First-principles data

Calculations on Ga3AlP4 (P3m1) with LDA yield a theoretical lowest direct band-gap energy E_dir of 1.403 eV.
With HSE06, we obtain for MgGa2SiN4 (I-42m) (+3% biaxial strain in the (001) plane, other dimensions held) a theoretical lowest direct band-gap energy E_dir of 3.802 eV.
With WC, we obtain for Zn2Ga3AlO8 (R-3m) (-3% biaxial strain in the (0001) plane) a theoretical lowest direct band-gap energy E_dir of 3.232 eV.
With PBEsol, we obtain for Mg2Ge4Te2SSe3 (Cm) a theoretical lowest direct band-gap energy E_dir of 0.296 eV.
Calculations on TiIrMgAl (F-43m) with GW (G0W0 from r²SCAN) yield a theoretical lowest direct band-gap energy E_dir of 1.624 eV.
With LDA, we obtain for Ga3P2Sb (I-4m2) (+2.4% biaxial strain in the (001) plane) a theoretical lowest direct band-gap energy E_dir of 0.250 eV. As measured, Ga3P2Sb (alloy, F-43m) has a band gap of 1.65 eV (film).
Calculations on orthorhombic LaGaO3 (Pnma) (+4.5% shear strain between [001] and [010]) with HSE06 yield a theoretical lowest direct band-gap energy E_dir of 5.510 eV, a total energy per atom referenced to zero strain of 7.740 meV atom⁻¹ and a shear stress σs of 4.657 GPa. When unstrained LaGaO3 (Pnma) is measured, the band gap is 4.4 eV.
With PBEsol+D3(BJ), we obtain for GeSi2N4 (Fd-3m) a theoretical lowest direct band-gap energy E_dir of 3.204 eV.
With HSE06+D3(BJ), we obtain for HfSnS2Se2 (Cm) (remark: doubtful) a theoretical lowest direct band-gap energy E_dir of 1.075 eV.
Calculations on SrZnO2 (Cmcm) (on the lattice of BaZnO2) with r²SCANh yield a theoretical lowest direct band-gap energy E_dir of 2.975 eV. When SrZnO2 (Pnma) is measured, the band gap is 3.95 eV (nanostructure, optical absorption edge).
Calculations on RbK2LaBr6 (R3) (+1% biaxial strain in the (0001) plane, other dimensions held) with N12-SX yield a theoretical lowest direct band-gap energy E_dir of 5.848 eV.
Calculations on Ba3SnS4 (Pmm2) (at 6 GPa) with HSE06 yield a theoretical lowest direct band-gap energy E_dir of 1.722 eV.
Calculations on RbCsTl2BrCl3 (Pm) with r2SCAN yield a theoretical lowest direct band-gap energy E_dir of 3.780 eV.
Calculations on Au2MgSiO4 (C2/m) with PBEsol yield a theoretical lowest direct band-gap energy E_dir of 0.570 eV.
Calculations on Mg2SSe (I-42d) (-1% biaxial strain in the (001) plane) with PBE0 yield a theoretical lowest direct band-gap energy E_dir of 4.702 eV.
With LDA, we obtain for Au2AsPO8 (C2) (+3.6% uniaxial strain along [010]) a theoretical lowest direct band-gap energy E_dir of 1.845 eV.